Computed values

Within DFT-PBEsol, CsLuF4 (space group R-3m) (on the lattice of RbLuF4) is found to have an average distance from the Cs site to its 6 nearest neighbors of 2.749 angstrom.
platinum ditelluride (space group P-3m1, trigonal) was studied in DFT (r2SCAN) (remark: doubtful), where its average band velocity magnitude at EF equals 5.646 10⁵ m/s.
Zn2Cd2SeTe3 (space group C2, monoclinic) was studied in DFT-PBEsol, where its mass per unit volume equals 5.787 g cm⁻³, its average nearest-neighbor distance equals 2.573 angstrom, its unit-cell parameter a equals 13.67 angstrom, its unit cell dimension b equals 6.194 angstrom, its c lattice constant equals 6.188 angstrom and its lattice angle β of the conventional cell equals 116.5 °.
When InP (F-43m) is measured, the volume is 25.27 Å³/atom (diffraction). Within DFT-PBE, zinc-blende indium monophosphide (space group F-43m, cubic) is found to have an atomic volume of 26.5 Å^3/atom.
SrSnBr4 (space group P4/nmm, tetragonal) (under 2 GPa pressure) was studied in rVV10, where its atomic volume equals 29.5 Å^3/atom.
Within DFT (LDA), Sc2InAlO6 (space group R3, rhombohedral) (+2% equibiaxial strain in (0001)) is found to have an average electron effective mass of 0.49 mₑ.
BaSrRu2O6 (space group P4/mmm, tetragonal) (uniaxial strain ∥ [110]: +2%, transverse dimensions constant) was studied in DFT-PBE, where its net spin moment equals 0.39 Bohr magnetons per atom.
Within DFT-PBE, SnO2 (space group Pbcn) (on the lattice of TiO2) is found to have an average nearest-neighbor distance of 1.960 angstrom and an average distance from the Sn site to its 6 nearest neighbors of 2.005 angstrom.
AlIn3PSb3 (space group R3m) was studied in PET-OMat-S+D3(BJ) (machine-learned potential) (remark: without LO-TO splitting), where its top zone-centre optical mode equals 362 cm⁻¹.
In experiments on unstrained LaCo5 (P6/mmm), a = 5.109, c = 3.97 Å (diffraction) and the density is 8.03 g/cm³ (X-ray density). CaCu5-type LaCo5 (-1% equibiaxial strain in (0001)) was studied in DFT-PBEsol, where its unit-cell parameter a equals 4.893 angstrom, its c lattice constant equals 3.960 angstrom, its mass per unit volume equals 8.768 g cm⁻³, its average nearest-neighbor distance equals 2.498 angstrom, its minimum first-shell coordination distance d_min of La equals 2.825 angstrom and its maximum first-shell bond length around lanthanum equals 3.147 angstrom.
epsilon-InSe (space group P-6m2) (-1% biaxial strain in the (0001) plane) was studied in CHGNet 0.3.0+D3(BJ) (machine-learned potential), where its total energy per atom referenced to zero strain equals 0.518 meV per atom and its mean in-plane stress (negative in compression) equals -0.257 GPa.
HgZn4As3 (space group P4/mmm) was studied in optB88-vdW, where its C33 equals 29.39 GPa, its C44 equals 6.24 GPa, its Poisson's ratio νH in the Hill approximation equals 0.336, its longitudinal sound velocity vl (polycrystalline) equals 2.542 km s⁻¹, its polycrystalline shear wave velocity equals 1.264 km s⁻¹ and its θD^el equals 150.1 K.